[PET-MAD-S 1.6 (machine-learned potential)] SnSb₃ (space group Pmm2): V/N = 30.7 A^3/atom
[AM05] Ag2AsOF5 (space group Imm2): V/N = 17.9 A^3/atom
[DFT (r2SCAN)] SrPdSn₂Si (space group I4mm): V/N = 23.5 A^3/atom
[AM05] AgAl₇ (space group C2/m): V/N = 16.2 A^3/atom
[hybrid DFT (HSE06)] Ni₃AgN (space group Pm3̄m): V/N = 11.3 A^3/atom
[rigid-ion Morse (force field)] ordered Sn₀.₅Ge₀.₅O₂ (space group I4̄m2), pressurized to 5 GPa: V/N = 11.4 A^3/atom
[vdW-DF] CuGaCl₄ (space group I4̄) (remark: doubtful: it relaxed to a cell whose proportions differ from the given one's by over 8%): V/N = 27.1 A^3/atom [measured: CuGaCl4 (P-42c): volume = 24.90 Å³/atom (288 K, diffraction)]
[DFT (PBEsol)] Li₃InAg₂At₆ (space group P31m): V/N = 38.8 A^3/atom
[DFT (PBEsol)] CaLaPb₆ (space group Fm3̄m): V/N = 28.9 A^3/atom
[DFT (PBEsol)] MgAu₆In (space group P6̄m2): V/N = 17.4 A^3/atom
[DFT (PBEsol)] TaSi₂C₃ (space group I4̄m2): V/N = 11.6 A^3/atom
[PET-OMat-S (machine-learned potential)] PdPt₂Sb₂ (space group R3̄m), +2% uniaxial strain parallel to [11̄00]: V/N = 20.5 A^3/atom